Within r²SCAN, MnCu6Au2 (C2/m) is found to have a largest local spin moment inside an integration sphere of 4.04 μ_B.
UPt2Si2 (P4/nmm) was studied in r²SCAN, where its largest local spin moment inside an integration sphere equals 2.45 μ_B. Experimentally, it has an ordered moment of 1.93 μB (for U, the component along c, beside a modulation of 0.72 μB, at 2.3 K, by neutron diffraction, on a single crystal).
Co6(P3O10)(P2O7)2 (P21/m) was studied in r²SCAN+U, where its largest local spin moment inside an integration sphere equals 2.77 μ_B and its energy by which the best altermagnetic configuration is favored over the best non-altermagnetic one equals -0.8 meV per magnetic atom.
Within r²SCAN, Hf2FePdCu2Al2 (P-4m2) is found to have a largest local spin moment inside an integration sphere of 1.94 μ_B.
Within r²SCAN, Mg2VPd8 (C2/m) is found to have a largest local spin moment inside an integration sphere of 1.76 μ_B.
Within r²SCAN+rVV10, Ba7InBi2O2 (I4/mmm) is found to have a largest local spin moment inside an integration sphere of 0.27 μ_B.
Within r²SCAN+U, Sr3CoRu2O9 (P-3m1) is found to have a largest local spin moment inside an integration sphere of 2.62 μ_B.
Na2LiRhO4 (P2/m) was studied in r²SCAN, where its largest local spin moment inside an integration sphere equals 0.85 μ_B.
V6AuAl (Pm-3) was studied in r²SCAN, where its largest local spin moment inside an integration sphere equals 1.03 μ_B.
MnIr3 (Pmmm) was studied in r²SCAN, where its largest local spin moment inside an integration sphere equals 3.48 μ_B.
Ba2FeTeO6 (I4/mmm) was studied in r²SCAN+U, where its largest local spin moment inside an integration sphere equals 3.40 μ_B.
Bi4Cu3V2O14 (P-1) was studied in r²SCAN, where its largest local spin moment inside an integration sphere equals 0.64 μ_B.